Computed values

| formula | symmetry | case | observed | method | remark | result |
|---|---|---|---|---|---|---|
| Sr₃Pd₂Ge₄(001) surface | No. 12 | 17.5 Å film | - | PBEsol | - | surface energy 0.83 J/m2 |
| Heusler TiCu₂Al | - | point defect Re_Ti, 1 in 8 | - | PBEsol | - | density of states within about 0.4 eV of the Fermi level 0.553 states/eV per atom |
| ZnCd2In3P3Se3 | Cm | - | - | HSE06 | - | calculated band gap 1.50 eV |
| Mn₂CoAl | No. 216 | point defect W_Co, 25% W | - | r2SCAN+rVV10 | doubtful | net spin moment of the cell 29 μB; largest spin moment on one atom 3.693 μB |
| Pd₃Ni₃GeSi₅ | No. 99 | point defect Oᵢ×, 48-atom cell, from the pure elements | - | r2SCAN+rVV10 | - | formation energy 0.37 eV |
| TaPtZn2 | P4mm | - | - | PBEsol | - | elastic constant C13 136.9 GPa; elastic constant C33 189.6 GPa; elastic constant C44 111.9 GPa; Poisson's ratio (Hill average) 0.300; longitudinal speed of sound in a polycrystal 4.336 km/s; transverse speed of sound in a polycrystal 2.319 km/s |
| ordered Mg₀.₂₅Cd₁.₇₅Si | No. 215 | - | - | r²SCAN | - | reflectance at 589 nm 56.44 %; extinction coefficient at 193 nm 1.991 |
| InGaB2N4 | I-42m | neutral B vacancy, 32-atom cell | - | PBEsol | - | calculated widest gap near the Fermi level 1.618 eV; calculated gap between filled and empty levels 0.000 eV |
| Sc₄Pd₂NiZn | No. 166 | point defect Cd_Zn, 1 in 4 | - | MS-B86bl | doubtful: it includes the strain energy of another functional's geometry | substitution energy 0.27 eV |
| Rh₇In | No. 225 | point defect Cd_In, 1 in 4 | - | r²SCAN | - | lattice constant a 7.710 Å; mean distance from the doped site to its 12 nearest neighbours 2.728 Å; change in volume per atom -0.118 % |
| PtPd₂Ag₆(100) surface | No. 12 | 4.2 Å film | - | EAM (force field) | - | surface energy 1.36 J/m2 |
| HfTaMn₂ | No. 123 | point defect Sc_Hf, 1 in 8 | - | r²SCAN | - | lattice constant a 3.088 Å; lattice constant c 6.219 Å; mean distance from the doped site to its 8 nearest neighbours 2.746 Å; change in volume per atom 0.069 % |
| Ga₃Al₃P₂As₄ | No. 6 | - | - | PBEsol | - | bulk modulus 76 GPa |
| KNa₂YI₆ | No. 146 | point defect Vac_Na× (site 2 of 2), 30-atom cell | - | r²SCAN | - | mean outward shift of the defect site's first shell of neighbours 0.005 Å; largest shift of a host atom 0.057 Å |
| Ba₂SrGa(110) surface | No. 123 | 5.8 Å film | - | PBEsol | - | surface energy 0.43 J/m2 |
| Sc3Ru2Au | P4/mmm | (101) surface, 12.3 Å film | - | HISS | - | calculated band gap 0.00 eV |
| HfZrTi2Ni4Si4 | Cm | - | - | r²SCAN | doubtful: two programs disagree under PBEsol | mean distance from Hf to its 12 nearest neighbours 2.942 Å |
| CaLa₂Te₃(101̄0) surface | No. 164 | 15.5 Å film | - | r²SCAN | - | mean distance to the nearest neighbour 3.134 Å; distance between the film's outermost nuclei 14.31 Å; shortest distance between two atoms 3.024 Å |
| AgGa7 | Fm-3m | - | - | LDA | doubtful | density of states within about 0.4 eV of the Fermi level 0.407 states/eV per atom |
| HgBi₂ | No. 164 | - | - | PBEsol | doubtful: it relaxed to a cell whose proportions differ from the given one's by over 8% | density of states within about 0.2 eV of the Fermi level 0.362 states/eV per atom; mean Fermi velocity 7.578 10⁵ m/s |
| Al3PAs2 | I-4m2 | (100) surface, 4.0 Å film | - | HSE06 | - | calculated band gap 2.67 eV |
| GaAlGe | - | (110) film, about 11 Å thick (on the ordered crystal's own axes), with In for the outermost Al | - | HSE06 | doubtful: this k-mesh is coarse for a metal | work function 4.08 eV |
| HfTiSnS₆ | - | point defect Ti_Hf× in a sheet, 36-atom cell, from the pure elements | - | SG4 | doubtful: it includes the strain energy of another functional's geometry | formation energy 0.93 eV |
| ordered Mg₀.₅Zn₀.₅La | No. 225 | - | - | PET-MAD-S 1.6 (machine-learned potential) | - | bulk modulus 35 GPa |
| SrIn₂Bi | - | film, in (100) orientation,, about 10 Å thick (on the ordered crystal's own axes), with Al for the outermost In | - | TM | - | density of states within about 0.2 eV of the Fermi level 0.495 states/eV per atom |
| Ge3Se2Te | P21/m | - | - | PBEsol | - | formation energy -0.15 eV/atom |
| HfGeO4 | P4/nbm | neutral Ge vacancy, 48-atom cell | - | B1WC | doubtful: a hybrid seldom loses a moment, so this one has probably kept a false state from its start | calculated widest gap near the Fermi level 4.446 eV; calculated gap between filled and empty levels 1.087 eV; net spin moment of the cell 0.000 μB; largest spin moment on one atom 0.000 μB |
| InGa4AlSb6 | P2 | neutral In interstitial, 24-atom cell | - | r²SCAN | - | calculated gap between filled and empty levels 0.000 eV |
| enargite-type Cu₃PSe₄ | - | point defect Ti_P, 1 in 4 | undoped Cu3PSe4 (Pmn21): band gap = 1.35 eV (optical band gap) | HSE06 | - | calculated widest gap near the Fermi level 1.359 eV |
| PtNi2Ga | I-4m2 | neutral Pt-on-Ni antisite (site 2 of 2), 32-atom cell | - | r2SCAN+rVV10 | - | density of states within about 0.4 eV of the Fermi level 1.097 states/eV per atom |
| Ag₂BiSbSe₄ | No. 74 | - | - | HSE12s | - | calculated band gap 0.70 eV |
| ScSiSe₃ | No. 148 | 2D form, 4 layers | - | HSE06+D3(BJ) | - | electron affinity 4.63 eV |